Heusler TaNi2Ga: theory against experiment

Lattice constant a: calculated: r²SCAN 5.922 Å; PBEsol 5.905 Å | lab: 5.933 Å (Cu2MnAl type)
Volume: calculated: PBE 13.38 Å³/atom; PET-OMat-S (machine-learned potential) 13.34 Å³/atom; r²SCAN 12.98 Å³/atom; PBEsol 12.87 Å³/atom; WC 13 Å³/atom; PET-OMAD-S (machine-learned potential) 12.87 Å³/atom; HSE06 13 Å³/atom; MS-B86bl 12.97 Å³/atom; LDA 12.52 Å³/atom; HSE12s 12.91 Å³/atom; SevenNet-l3i5 (machine-learned potential) 13.38 Å³/atom; N12 12.87 Å³/atom; r2SCAN+rVV10 12.87 Å³/atom | lab: 13.05 Å³/atom (diffraction)